crystal; space group; case; functional; remark; result; experiment
orthorhombic Nb3O2Cl5; Pnnm; -; r2SCAN+rVV10; -; net magnetic moment μ 0.00 μ_B/atom; -
ScReSi; P-62m; -; GGA-PBE; -; mean atomic volume 16.0 A^3/atom; -
rhombohedral Y2SbS; R-3m; -; r²SCAN; -; "width of the hyperbolic energy window 0.00 eV; C*ab 9; color coordinate L* 59; a* (redness/greenness) 5; yellowness (b*) -8; minimum plasma frequency over polarization directions 3.96 eV"; -
cubic Fe; Im-3m; spin polarization neglected; r²SCAN; -; computed energy band gap 0.00 eV; Fe (Im-3m): band gap 0 eV (a metal, no gap)
tetragonal Bi2CaLiI; P4/nmm; -; r2SCAN+rVV10; -; net magnetic moment μ 0.00 μ_B/atom; -
rhombohedral MgLi4S3; R-3m; -; r²SCAN; -; net magnetic moment μ 0.00 μ_B/atom; -
rock-salt ZrO; Fm-3m; -; r²SCAN; -; heat of formation -2.44 eV per atom; -
tetragonal HgMo2Ti2; I4/mmm; -; LDA; -; heat of formation -0.16 eV per atom; -
Li2CN2; P63/mmc; -; r²SCAN; -; computed direct band gap 4.44 eV; -
orthorhombic Cs2Se3S2; Cmc21; -; HSE06; -; computed energy band gap 1.90 eV; -
LiTiRuGe; F-43m; -; linear response in PBEsol; -; total EPC strength 0.95; -
orthorhombic Pd3Ca2Ge4; Cmcm; -; a learned potential, quasi-harmonic to first order, on a structure that the potential relaxed and DFT didn't; -; "orientationally averaged coefficient of linear thermal expansion α at 300 K from a machine-learned interatomic potential 14.6 ×10⁻⁶ K⁻¹; average Grüneisen parameter at 300 K from a machine-learning potential 1.82; thermal pressure coefficient at 300 K from a machine-learning potential 3.77 MPa/K; linear thermal expansion coefficient along the a axis at 300 K from a machine-learning potential 26.8 ×10⁻⁶ K⁻¹; αb (300 K, MLIP) -9.7 ×10⁻⁶ K⁻¹; thermal expansion coefficient along the c axis at 300 K from a machine-learned potential 26.6 ×10⁻⁶ K⁻¹"; -
K2Cd7; P-3m1; -; r²SCAN; -; mean atomic volume 27.4 A^3/atom; -
cubic SnCdPt; F-43m; -; GGA-PBE; -; mean atomic volume 22.4 A^3/atom; -
tetragonal GaNi2Si3; P-4m2; -; GGA-PBEsol; -; resistivity of a square wire of width 8 nm at 300 K 19.8 micro-ohm cm; -
orthorhombic InLaSrTe3; Imm2; -; HSE06; -; mean atomic volume 37.1 A^3/atom; -
orthorhombic BiI2Br; Immm; -; HSE06; -; computed direct band gap 1.76 eV; -
cubic Li3Ge; Fm-3m; wavelength: 633, thickness: 10; GGA-PBEsol; -; reflectivity difference ΔR between polarisations at λ = 633 nm 0 points; -
orthorhombic HTeO2F; P212121; -; r2SCAN+D4; -; "density 4.74 g/cm3; formation energy with respect to competing phases 25 meV/atom"; -
monoclinic Au4Sr5; P21/c; wavelength: 633, thickness: 10; GGA-PBEsol; -; "yellowness (b*) 27; C*ab 28; total solar absorptance of a smooth, flat surface 38 %; T_vis (daylight, 10 nm thick film) 49 %; width of the hyperbolic energy window 0.00 eV; reflectivity difference ΔR between polarisations at λ = 633 nm 4 points"; -
orthorhombic SnNiTm; Pnma; -; r²SCAN; 4f moments left out; net magnetic moment μ 0.00 μ_B/atom; -
tetragonal TlRbI4; I4mm; -; r²SCAN; -; εs 15.9; -
trigonal Cs2TeBr6; P-3m1; -; r²SCAN; -; heat of formation -1.22 eV per atom; -
orthorhombic RbCsP2S6; Imm2; -; HSE06; -; "computed direct band gap 3.01 eV; density 2.48 g/cm3; formation energy with respect to competing phases 2 meV/atom"; -
cubic ZnNiNbLi; F-43m; -; GGA-PBE; -; "density 7.04 g/cm3; formation energy with respect to competing phases 86 meV/atom; cohesive energy per atom 3.76 eV per atom"; -
hexagonal Zr5Sb4; P63/mcm; -; PBEsol, quasi-harmonic to first order; -; "DFT-PBEsol average linear TEC in the range 300–1000 K 10.8 ×10⁻⁶ K⁻¹; average linear thermal expansion coefficient at 300 K (PBEsol) 10.3 ×10⁻⁶ K⁻¹; average Grüneisen parameter at 300 K (PBEsol) 1.93; αV BT (300 K, PBEsol) 3.61 MPa/K"; -
monoclinic ScSF; C2/m; -; r2SCAN+D4; -; "lowest zone-center optical phonon frequency 85 cm^-1; highest zone-centre vibrational frequency including the LO shift 598 cm^-1"; -
rhombohedral RbNaB2H8; R-3m; start: r²SCAN; G0W0 from r2SCAN; -; "min. Eg^dir (G0W0, r2SCAN start) 9.39 eV; energy difference between the lowest direct and fundamental quasiparticle gaps (G₀W₀, r²SCAN starting point) 0.32 eV"; -
tetragonal WO3; P4/nmm; -; r²SCAN; without LO-TO splitting; ω_max(Γ) 1054 cm^-1; -
ScCuSiH; P-6m2; -; GGA-PBEsol; -; "density 4.76 g/cm3; electronic DOS g(EF) 0.29 per eV per atom"; -
cubic PtCa3Ba; Pm-3m; -; r²SCAN; -; mean atomic volume 38.1 A^3/atom; -
tetragonal BaLi2GeSe4; I-42m; -; HSE06; -; computed direct band gap 2.27 eV; band gap 2.4 eV (tetragonal)